DFT results

When rutile SnO2 is calculated with PBE0@PBE, the calculated width of the largest electronic gap close to E_F is 3.099 eV and the calculated highest occupied to lowest unoccupied eigenvalue gap is 3.099 eV. Experimentally, SnO2 (P42/mnm) has a band gap of 3.8 eV (rutile, powder, UV-vis-NIR diffuse reflectance). We ran r2SCAN on In substituting for Sn in TiSn3S8 [R-3m] (1 in 6) and found that its calculated width of the largest electronic gap close to E_F is 0.882 eV and its calculated highest occupied to lowest unoccupied eigenvalue gap is 0.000 eV. When neutral In on the Ga site (site 2 of 2) in Al1 Ga1 In2 N4 [P3m1, #156] (48-atom simulation cell) is calculated with PBE, the calculated width of the largest electronic gap close to E_F is 0.254 eV and the calculated highest occupied to lowest unoccupied eigenvalue gap is 0.254 eV. We ran mBJ on Sn9Si7 [Cm] and found that its calculated width of the largest electronic gap close to E_F is 0.430 eV and its calculated highest occupied to lowest unoccupied eigenvalue gap is 0.430 eV. We ran HSE06@PBE on a neutral Se-on-S antisite (site 1 of 5) in Cd7S5Se2 [R3m] (42-atom cell) and found that its calculated width of the largest electronic gap close to E_F is 1.370 eV and its calculated highest occupied to lowest unoccupied eigenvalue gap is 1.370 eV. When neutral Si on the Ge site (site 2 of 2) in Ge1 Si6 [Cm, #8] (42-atom simulation cell) is calculated with LDA, the calculated width of the largest electronic gap close to E_F is 0.437 eV and the calculated highest occupied to lowest unoccupied eigenvalue gap is 0.437 eV. We ran HSE06@PBE on Ge1 Hf2 O8 Si1 [I-4m2, #119] and found that its calculated width of the largest electronic gap close to E_F is 6.811 eV and its calculated highest occupied to lowest unoccupied eigenvalue gap is 6.811 eV. When neutral Ga on the In site (site 1 of 2) in Al3 Ga1 In2 N6 [P3m1, #156] (36-atom simulation cell) is calculated with PBE+D3(BJ), the calculated width of the largest electronic gap close to E_F is 0.982 eV and the calculated highest occupied to lowest unoccupied eigenvalue gap is 0.982 eV. We ran HSE06 on a neutral Na vacancy (site 1 of 3) in Na14Mn2O9 [P-3] (25-atom cell) (remark: doubtful) and found that its calculated width of the largest electronic gap close to E_F is 1.872 eV. We ran HSE06 on neutral Sc on the Al site in ordered Sc0.5Al0.5N [Pmn2_1, #31] (32-atom simulation cell) and found that its calculated width of the largest electronic gap close to E_F is 3.740 eV and its calculated highest occupied to lowest unoccupied eigenvalue gap is 3.740 eV. When a neutral O vacancy (next to 3 Al and 1 Mg) in MgZnAl4O8 [F-43m] (28-atom cell) is calculated with HSE06@PBE, the calculated width of the largest electronic gap close to E_F is 3.445 eV and the calculated highest occupied to lowest unoccupied eigenvalue gap is 3.445 eV. When ordered AlSe0.5S0.5 [P-6m2, #187] is calculated with HSE06, the calculated width of the largest electronic gap close to E_F is 1.878 eV and the calculated highest occupied to lowest unoccupied eigenvalue gap is 1.878 eV.